{"formula": "InTe (indium(II) telluride)", "case": "freestanding sheet, bilayer, parallel stacking, Te above a hollow site", "xc": "PBE+D3(BJ)", "binding energy per unit area between the two layers [J m-2]": 0.302}
{"formula": "CsSnIClBr", "sg": "Pmmm, orthorhombic", "case": "1/1 SL", "xc": "r2SCAN", "D_calc [g cm⁻³]": 4.003, "mean NN distance [Å]": 3.135, "a-axis length [Å]": 5.555, "length of lattice vector b [Å]": 5.883, "cell parameter along the c axis [Å]": 6.268, "mean I–neighbor distance (2 nearest neighbors) [Å]": 3.134}
{"formula": "PtPdTe2Se2", "sg": "P2, monoclinic", "case": "2/2 SL", "xc": "rVV10", "remark": "doubtful: it includes the strain energy of another functional's geometry", "formation enthalpy [eV per atom]": -0.3}
{"formula": "SrCaN", "sg": "P2/m, monoclinic", "case": "1/1 SL", "xc": "r2SCAN", "formation enthalpy [eV per atom]": -0.8}
{"formula": "ordered InSe0.5S0.5", "case": "freestanding sheet, two monolayers in the same orientation, selenium above sulfur", "xc": "HSE06", "computed VBM–CBM gap [eV]": 2.2}
{"formula": "MoSeTe", "case": "freestanding sheet, double layer, 180° relative rotation, Te facing a hollow of the other layer", "xc": "rev-vdW-DF2", "a-axis length [Å]": 3.421, "mean NN distance [Å]": 2.607, "out-of-plane distance between the outermost atoms [Å]": 10.41, "distance between the centres of the two layers [Å]": 6.925}
{"formula": "TaNbO4F2", "sg": "P4/mmm, tetragonal", "case": "1/1 SL", "xc": "PBE", "remark": "doubtful", "CBM effective mass [m_e]": 0.53}
{"formula": "ordered Zr0.5Ti0.5Ge", "sg": "Amm2, orthorhombic", "xc": "rev-vdW-DF2", "formation enthalpy [eV per atom]": -0.5}
{"formula": "WSTe", "case": "freestanding sheet", "xc": "r2SCAN", "remark": "doubtful", "EA [eV]": 3.1}
{"formula": "Pb (elemental lead)", "sg": "Fm-3m, cubic", "experiment": "volume = 30.33 Å³/atom (diffraction)", "xc": "PBEsol", "cell volume per atom [A^3/atom]": 30}
{"formula": "PtSe2 (platinum(IV) selenide)", "case": "freestanding sheet, bilayer, 180° twist, Se above subsurface Se", "xc": "LDA", "remark": "doubtful", "EA [eV]": 4.7}
{"formula": "YBiO2Cl2", "sg": "Pmm2, orthorhombic", "case": "3/3 SL", "xc": "PBE", "remark": "doubtful: it includes the strain energy of another functional's geometry", "formation enthalpy [eV per atom]": -2.1}
{"formula": "ZnCdSeTe", "sg": "P-4m2, tetragonal", "case": "4/4 SL", "xc": "PBEsol", "cell volume per atom [A^3/atom]": 28}
{"formula": "FeCoB2", "sg": "Pmn21, orthorhombic", "xc": "MACE-MPA-0 (machine-learned potential)", "formation enthalpy [eV per atom]": -0.4}
{"formula": "CdZnS2", "sg": "P3m1", "xc": "PBE", "remark": "doubtful: it includes the strain energy of another functional's geometry", "formation enthalpy [eV per atom]": -0.7}
{"formula": "MoSe2", "case": "sheet", "xc": "HSE06@PBE", "remark": "doubtful: the step to a band edge, which was taken from another method's bands, may not hold here", "EA [eV]": 3.3}
{"formula": "CdAlGaS4", "sg": "P2, monoclinic", "case": "2/2 SL", "xc": "PBE", "formation enthalpy [eV per atom]": -0.8}
{"formula": "chalcopyrite CGSe", "experiment": "volume = 21.76 Å³/atom (293 K, diffraction)", "xc": "PBE", "cell volume per atom [A^3/atom]": 23}
{"formula": "Ge2SnSiO8", "sg": "P1, triclinic", "case": "1/1 SL", "xc": "PBE", "hole conductivity effective mass (directional harmonic mean) [m_e]": 3.487}
{"formula": "EuSrAgAuAs2", "sg": "P3m1, trigonal", "case": "1/1 SL", "xc": "rSCAN", "D(E) averaged from about 0.4 eV below to about 0.4 eV above E_F [states/eV per atom]": 0.573, "spin polarisation near the Fermi level [%]": 75.79, "largest local magnetic moment (spin contribution) [μB]": 6.521}
{"formula": "LaGdGe2Sn2", "sg": "I-4m2", "case": "1 + 1 superlattice", "xc": "MACE-MPA-0 (machine-learned potential)", "elastic stiffness constant C11 [GPa]": 85.18, "elastic stiffness constant C12 [GPa]": 50.64, "elastic stiffness constant C13 [GPa]": 46.13, "elastic stiffness constant C33 [GPa]": 103.5, "elastic stiffness constant C44 [GPa]": -8.06, "highest zone-center phonon frequency of the computed cell [cm^-1]": 194.8}
{"formula": "Hg4TeSSe2", "sg": "P3m1", "case": "1 + 1 superlattice", "xc": "PET-OMAD-S (machine-learned potential)", "compression modulus [GPa]": 48}
{"formula": "Hf2SiGeO8", "sg": "I-4", "xc": "PBEsol", "remark": "doubtful", "hole conductivity effective mass (directional harmonic mean) [m_e]": 1.410}
{"formula": "HfTi", "sg": "P-6m2", "case": "3 + 3 superlattice", "xc": "PBEsol", "cell volume per atom [A^3/atom]": 19}
{"formula": "Mg3Zn3S2Se4", "sg": "P-4m2, tetragonal", "case": "1/1 SL", "xc": "r2SCAN", "D_calc [g cm⁻³]": 3.861, "mean NN distance [Å]": 2.439, "a-axis length [Å]": 4.032, "cell parameter along the c axis [Å]": 17.17, "mean Zn–neighbor distance (4 nearest neighbors) [Å]": 2.433, "mean Mg–neighbor distance (4 nearest neighbors) [Å]": 2.513}
{"formula": "hexagonal close-packed elemental magnesium", "xc": "LAK", "D(E) averaged from about 0.4 eV below to about 0.4 eV above E_F [states/eV per atom]": 0.346}
{"formula": "CsKSn2P2", "sg": "P3m1, trigonal", "case": "1/1 SL", "xc": "r2SCAN", "computed VBM–CBM gap [eV]": 1.0}
{"formula": "NbS2", "case": "sheet, two layers, turned 180°, S over Nb", "xc": "PBE+D3(BJ)", "vacuum work function [eV]": 6.1}
{"formula": "ordered Al0.5Ga0.5P", "sg": "P-4m2, tetragonal", "case": "2/2 SL", "xc": "GFN1-xTB (tight binding)", "cell volume per atom [A^3/atom]": 22}
{"formula": "MoWS3Se", "sg": "P3m1, trigonal", "case": "1/1 SL", "xc": "PBE+D3(BJ)", "cell volume per atom [A^3/atom]": 18}
{"formula": "WMoP2SbAs", "sg": "Cm, monoclinic", "case": "1/1 SL", "xc": "MACE-MPA-0 (machine-learned potential)", "elastic Debye temperature θ_D [K]": 369.3}
{"formula": "WS2 (tungsten(IV) sulfide)", "case": "freestanding sheet, bilayer, 0° twist, S atop S", "xc": "PBE+D3(BJ)", "E_vac − E_VBM [eV]": 5.5}